Computed values

Compound, Symmetry, expt., Method, Remark, Formation energy [eV/atom]
Au₄Ge, No. 87, -, PET-OMAD-S (machine-learned potential), -, 0.03
GaNb₂, No. 139, -, r2SCAN, -, -0.24
HfZnZr₄, No. 123, -, vdW-DF-cx, doubtful: it includes the strain energy of another functional's geometry, -0.08
CuInPdZr, No. 216, -, PBEsol, -, -0.52
CMnTa, No. 189, -, PET-OMat-S (machine-learned potential), -, -0.33
VF3, C2/m, VF3 (R-3c): formation enthalpy = -1263 kJ/mol (quoted experimental enthalpy), HSE06+D3(BJ), doubtful: it includes the strain energy of another functional's geometry, -3.16
GdSb₂Y, No. 166, -, PET-OMat-S (machine-learned potential), -, -1.17
Co₇V, No. 187, -, r2SCAN+rVV10, doubtful, 0.00
BaMoO₈Tl₂W, No. 160, -, GAM, doubtful: it includes the strain energy of another functional's geometry, -1.85
BaS₃Ti, No. 221, -, r2SCAN, -, -1.92
Ti5Al, P-62m, -, OFR2, -, -0.16
CuAgAl2S3Te, Cm, -, r2SCAN, -, -0.76
Bi₂Hf₄InZr₂, No. 38, -, r2SCAN, -, -0.26
Sn3Ge2Si7, P3m1, -, LDA, doubtful: it includes the strain energy of another functional's geometry, 0.12
Ge4S3Te, Amm2, -, SCAN, doubtful: it includes the strain energy of another functional's geometry, -0.13
Pb₃Se₂Sn₃Te₄, No. 12, -, PBEsol, -, -0.37